Calculated properties

Zr2PtCo3Ge4 (P-4m2) by PBEsol => mean atomic volume 14.8 A^3/atom
IrPtSi2 (No. 26), 3 + 3 superlattice by r2SCAN => mean atomic volume 14.6 A^3/atom
NbW5 (No. 12) by PBEsol => mean atomic volume 15.9 A^3/atom
wolframite-type indium vanadate by PET-MAD-S 1.6 (machine-learned potential) => mean atomic volume 11.0 A^3/atom [experiment: InVO4 (Cmcm): volume 13.53 Å³/atom (diffraction)]
ZrTaC2 (No. 166), 1 + 1 superlattice by PBEsol => mean atomic volume 11.7 A^3/atom
A15 W3Si (No. 223) by r²SCAN+D3(BJ)-ATM+SOC => mean atomic volume 14.7 A^3/atom
CaMgPb2P4 (I-4), 1 + 1 superlattice by PBEsol => mean atomic volume 28.3 A^3/atom
CrCoGe (P63/mmc) by PET-OMat-S (machine-learned potential) => mean atomic volume 12.2 A^3/atom [experiment: volume 12.43 Å³/atom (300 K, diffraction)]